P2Se (P21/m) by LDA (remark: doubtful: it includes the strain energy of another functional's geometry) => E_f -0.02 eV per atom
Sc2HfZn6 (P6/mmm, #191) by rVV10 (remark: doubtful: it includes the strain energy of another functional's geometry) => E_f -0.30 eV per atom
BaYTe2F (P4/mmm, #123) by AM05 (remark: doubtful: it includes the strain energy of another functional's geometry) => E_f -2.30 eV per atom
Ca2AuPd (Fm-3m, #225) by r²SCAN => E_f -0.75 eV per atom
Ca2Zn3CdGa2Al2 (C2, #5) by r²SCAN => E_f -0.34 eV per atom
Sn6SSe3Te2 (Pmm2) by SOGGA => E_f -0.38 eV per atom
Co2CuAl (Fm-3m, #225) by MACE-MPA-0 (machine-learned potential) => E_f -0.16 eV per atom
Pb6S2Se3Te (C2/m, #12) by PET-OMat-S (machine-learned potential) => E_f -0.52 eV per atom
ordered Zn0.25Hg0.75Se (R3m, #160) by r²SCAN => E_f -0.38 eV per atom
Ba5CaSi2O2 (Imm2, #44) by LDA (remark: doubtful: it includes the strain energy of another functional's geometry) => E_f -1.37 eV per atom
KHI2 (R-3m, #166) by HSE => E_f -0.85 eV per atom
CaAsN (P21/m, #11) by GGA-PBEsol => E_f -0.74 eV per atom
Ag2SnSeSTe (Cc) by SOGGA => E_f -0.13 eV per atom
Ru2AgCu3 (Amm2, #38) by AM05 (remark: doubtful: it includes the strain energy of another functional's geometry) => E_f 0.48 eV per atom
CsRbK2Au2P2 (Pm, #6) by HSE => E_f -0.49 eV per atom
Pd2In (Fd-3m) by MACE-MPA-0 (machine-learned potential) => E_f -0.23 eV per atom; vs measured: Pd2In (Pnma): formation enthalpy = -181.2 kJ/mol (powder, 320 K, liquid-tin solution calorimetry)
Y2Sc2CSb2 (I4/mmm, #139) by SCAN (remark: doubtful: it includes the strain energy of another functional's geometry) => E_f -1.07 eV per atom
ordered Mg0.5Hg1.5La (P4/mmm, #123) by LDA => E_f -0.53 eV per atom
Ba2AuP (R3m, #160) by PET-OMAD-S (machine-learned potential) => E_f -0.80 eV per atom
Li3AgI4 (I-42m, #121) by r²SCAN => E_f -1.24 eV per atom
Li5Cl4F (R-3m, #166) by GGA-PBEsol => E_f -2.04 eV per atom
Sc2VMoGa2 (P-4m2, #115) by r²SCAN => E_f -0.45 eV per atom
Ru4HfSi3 (Im-3m, #229) by PET-OMAD-S (machine-learned potential) => E_f -0.75 eV per atom
CaAg2SiSe2S2 (C2, #5) by MACE-MPA-0 (machine-learned potential) => E_f -0.75 eV per atom